Simulation summary

r2SCAN meta-GGA predicts that Ir3AgCu2 [No. 156] has a cell volume per atom of 14.0 Å^3/atom. DFT-LDA gives As2Te3 (arsenic telluride) [No. 12] a cell volume per atom of 27.7 Å^3/atom. PET-OMAD-S (machine-learned potential) gives CdHgSe2 [P4/mmm] a cell volume per atom of 22.5 Å^3/atom. MACE-MPA-0 (machine-learned potential) predicts that BaSrGeS4 [P21/m] (-1.6% uniaxial strain along [100]) has a cell volume per atom of 27.3 Å^3/atom. r2SCAN+rVV10 predicts that Hf6NiPt [Pm-3] has a cell volume per atom of 18.9 Å^3/atom. DFT (PBEsol) predicts that YTlSeTe [P-6m2] has a cell volume per atom of 30.3 Å^3/atom. DFT (PBEsol) gives Ti3Cu4 [I4/mmm] (+2.4% biaxial strain in the (001) plane) a cell volume per atom of 13.8 Å^3/atom. Experiment gives unstrained Ti3Cu4 (I4/mmm) a volume of 13.86 Å³/atom (diffraction). DFT (PBEsol) predicts that NbW6Al [No. 123] ((001)-plane biaxial strain: +0.8%) has a cell volume per atom of 15.9 Å^3/atom. DFT (PBEsol) gives MgMn2Zn3S2Se4 [No. 8] a cell volume per atom of 22.5 Å^3/atom. rev-vdW-DF2 gives WMo2S2Te4 [No. 156] a cell volume per atom of 23.3 Å^3/atom. r2SCAN meta-GGA predicts that HfZr2Rh3 [No. 71] ((001)-plane biaxial strain: -1%) has a cell volume per atom of 17.7 Å^3/atom. HSEsol predicts that CsTlLi2Br4 [I-42m] has a cell volume per atom of 32.3 Å^3/atom. BEEF-vdW predicts that CuNiO2 [No. 12] (↑↑ spin arrangement) has a cell volume per atom of 10.0 Å^3/atom. HSE06 hybrid DFT predicts that Mg2PdO4 [Cmmm] has a cell volume per atom of 10.8 Å^3/atom. MACE-MPA-0 (machine-learned potential) gives Mo5Cr [No. 12] (ε_[010] = -1%, uniaxial) a cell volume per atom of 15.0 Å^3/atom. r2SCAN meta-GGA predicts that BaCaCuZn4Ge3 [No. 115] ((001)-plane biaxial strain: -3%) has a cell volume per atom of 19.1 Å^3/atom.